Computed values

With r2SCAN+rVV10, we obtain for Sc2Sn2O5 in P2_1/c a cell volume per atom of 15 A^3/atom.
With HSE06, we obtain for Cd2CoO4 in Fddd a cell volume per atom of 13 A^3/atom.
Calculations on La3NbS5 in Cm with r2SCAN+rVV10 yield a cell volume per atom of 23 A^3/atom.
With r2SCAN, we obtain for La2PrScSe6 in P2_1/c (no spin) a cell volume per atom of 28 A^3/atom.
With r2SCAN, we obtain for Rb6BaI8 in Fm-3m a cell volume per atom of 54 A^3/atom.
Calculations on Pt4Ge in I4/mmm with r2SCAN yield a cell volume per atom of 16 A^3/atom.
Calculations on SrZn2MoN4 in I-42m with r2SCAN yield a cell volume per atom of 13 A^3/atom.
With r2SCAN, we obtain for Ba3B2Se6 in R-3c a cell volume per atom of 30 A^3/atom.
With r2SCAN, we obtain for V5Mn2Zn3 in P4/mmm a cell volume per atom of 14 A^3/atom.
With r2SCAN, we obtain for RaCu2O2 in I4_1/amd a cell volume per atom of 17 A^3/atom.
With r2SCAN, we obtain for CaAl2O4 in Cmcm a cell volume per atom of 9 A^3/atom. When CaAl2O4 (P21/c) is measured, the volume is 12.76 Å³/atom (diffraction).
Calculations on Sr3VO5 in P4/ncc with HSE06 yield a cell volume per atom of 16 A^3/atom.
With r2SCAN, we obtain for VTlH in I4/mmm a cell volume per atom of 16 A^3/atom.
Calculations on AgNi4O5 in C2/m with r2SCAN+U yield a cell volume per atom of 10 A^3/atom.
Calculations on KTi2F7 in P2/m with r2SCAN+U yield a cell volume per atom of 13 A^3/atom.
Calculations on Li3Mn8Ga5 in Pm-3m with r2SCAN yield a cell volume per atom of 14 A^3/atom.